First-principles data

Q: What does PBEsol give for Cd₂SeTe (No. 160)?
A: The atomic volume is 31.2 Å³ per atom.

Task: estimate the rev-vdW-DF2 result for WTi3 (Cmmm).
Answer: atomic volume 16.4 Å³ per atom

Task: estimate the HSE06 result for Sc₂SnTe₄ (No. 65).
Answer: atomic volume 29.6 Å³ per atom

Q: What does r²SCAN give for Ba₄PO (No. 10)?
A: The atomic volume is 41.2 Å³ per atom.

Q: What does PET-OMat-S (machine-learned potential) give for CdZnS₂ (No. 122)?
A: The atomic volume is 23.0 Å³ per atom.

Task: estimate the HSE06 result for ScMnNiRh (Pmmm).
Answer: atomic volume 15.0 Å³ per atom

Q: What does r2SCAN+D3(BJ)+SOC give for HgZn₂S₂Te (No. 156)?
A: The atomic volume is 23.9 Å³ per atom.

Q: What does r2SCAN+SOC give for HfPb₂ (No. 63)?
A: The atomic volume is 24.9 Å³ per atom.

Task: estimate the PBEsol result for Li₂SnGeSeS₃ (No. 8).
Answer: atomic volume 21.2 Å³ per atom

Task: estimate the PBEsol result for GaAl₄Sb₅ (No. 44).
Answer: atomic volume 29.1 Å³ per atom

Task: estimate the LDA result for rutile SnO₂ (at 10 GPa).
Answer: atomic volume 11.2 Å³ per atom
In experiments on SnO2 (P42/mnm) at ambient pressure, the volume is 11.91 Å³/atom (diffraction).

Q: What does r²SCAN give for MgAg₂SiS₄ (No. 111)?
A: The atomic volume is 21.6 Å³ per atom.

Q: What does rVV10 give for GaAlS₂Se (No. 8) (+0.5% biaxial strain in the (100) plane)?
A: The atomic volume is 23.5 Å³ per atom.

Task: estimate the r2SCAN0 result for Ga₄Al₃NAs₆ (No. 160).
Answer: atomic volume 20.7 Å³ per atom

Q: What does r²SCAN give for CaAuZn2 (R3m)?
A: The atomic volume is 21.3 Å³ per atom.

Task: estimate the AM05 result for In₃AlAs₃Sb (No. 160).
Answer: atomic volume 28.8 Å³ per atom

Task: estimate the HISS result for AgAuC₂N₂S₂ (No. 31).
Answer: atomic volume 21.6 Å³ per atom

Task: estimate the PET-OMat-S (machine-learned potential) result for BaSr₇Sn₁₆ (No. 6).
Answer: atomic volume 34.1 Å³ per atom

Task: estimate the PBEsol result for ZrTi₃Co₄Si₄ (No. 107).
Answer: atomic volume 13.4 Å³ per atom

Q: What does LDA give for CaRuIrAs₂ (No. 119)?
A: The atomic volume is 17.7 Å³ per atom.

Q: What does SevenNet-l3i5 (machine-learned potential) give for WCr₂ (No. 227)?
A: The atomic volume is 13.2 Å³ per atom.

Task: estimate the HSE06 result for famatinite (Cu₃SbS₄) (+1% uniaxial strain along [100]).
Answer: atomic volume 19.8 Å³ per atom
Experiment gives unstrained Cu3SbS4 (I-42m) a volume of 19.49 Å³/atom (diffraction).

Task: estimate the PBEsol result for MoRu2Co (P4/mmm).
Answer: atomic volume 13.0 Å³ per atom

Q: What does MS0 give for CsZnAs (No. 12)?
A: The atomic volume is 33.5 Å³ per atom.

Task: estimate the PET-MAD-S 1.6+D3(BJ) (machine-learned potential) result for KSbS2 (C2/c) (+1.5% uniaxial strain along [010]).
Answer: atomic volume 28.8 Å³ per atom

Q: What does MS1 give for BeHF (No. 24)?
A: The atomic volume is 10.8 Å³ per atom.

Task: estimate the HSE06 result for PdSn₂ (No. 225) (+1.5% uniaxial strain along [001]) (remark: doubtful: the k-mesh, or the interpolation on it, may be too coarse).
Answer: atomic volume 22.7 Å³ per atom
Experimentally, unstrained PdSn2 (I41/acd) has a volume of 21.37 Å³/atom (diffraction).

Task: estimate the PBEsol result for ScHfN (No. 156).
Answer: atomic volume 15.4 Å³ per atom

Q: What does HSE06 give for Cs₃Au₂Br (No. 71) (at 2 GPa)?
A: The atomic volume is 43.5 Å³ per atom.

Q: What does r²SCAN give for CaAg₂SnSe₄ (No. 82)?
A: The atomic volume is 29.6 Å³ per atom.

Task: estimate the rSCAN result for AlB4N5 (I-4).
Answer: atomic volume 6.7 Å³ per atom

Q: What does PBEsol give for SiO₂ (No. 4) (at 16 GPa)?
A: The atomic volume is 10.7 Å³ per atom.
When SiO2 (P3121) at ambient pressure is measured, the volume is 12.58 Å³/atom (diffraction).